{"compound": "LiGe2As3", "space_group": "Imm2", "method": "DFT-r2SCAN", "V/N [Å3/atom]": 23.0}
{"compound": "Mg3VNi4", "space_group": "R-3m, no. 166", "system": "-0.8% uniaxial strain along [11-20]", "method": "DFT-PBEsol", "V/N [Å3/atom]": 13.1}
{"compound": "PbHgSe2", "space_group": "Amm2, no. 38", "system": "at 4 GPa", "method": "r²SCAN+rVV10", "V/N [Å3/atom]": 24.3}
{"compound": "hexagonal Mn3Ga", "system": "at 4 GPa", "method": "DFT-r2SCAN", "remark": "not the ground state", "V/N [Å3/atom]": 13.7}
{"compound": "La3TiO4Cl5", "space_group": "Pnma, no. 62", "system": "-2% biaxial strain in the (100) plane", "method": "DFT-PBEsol", "V/N [Å3/atom]": 18.4}
{"compound": "Ag5Ga3", "space_group": "C2/m, no. 12", "method": "PET-OMAD-S (machine-learned potential)", "V/N [Å3/atom]": 16.4}
{"compound": "bromine (Br)", "space_group": "Cmce, no. 64", "system": "at 4 GPa", "method": "rVV10", "V/N [Å3/atom]": 26.5, "measured": "Br (Cmce) at ambient pressure: volume = 32.25 Å³/atom (80 K, diffraction)"}
{"compound": "wurtzite indium nitride", "space_group": "P63mc, no. 186", "method": "GFN1-xTB (tight binding)", "V/N [Å3/atom]": 17.4, "measured": "volume = 15.39 Å³/atom (diffraction)"}
{"compound": "ZnIn2CdF6", "space_group": "P4/mmm", "system": "at 3 GPa", "method": "DFT-PBEsol", "V/N [Å3/atom]": 14.9}
{"compound": "TiRu3CN3", "space_group": "P3m1, no. 156", "method": "MACE-MPA-0 (machine-learned potential)", "V/N [Å3/atom]": 10.6}
{"compound": "copper indium telluride (CuInTe2)", "space_group": "Pmn21, no. 31", "system": "+1.5% biaxial strain in the (001) plane", "method": "DFT-r2SCAN", "V/N [Å3/atom]": 30.8, "measured": "unstrained CuInTe2 (I-42d): volume = 29.33 Å³/atom (diffraction)"}
{"compound": "Hf3Ti2Se9Te", "space_group": "P3m1, no. 156", "method": "r²SCAN+D3(BJ)", "V/N [Å3/atom]": 24.4}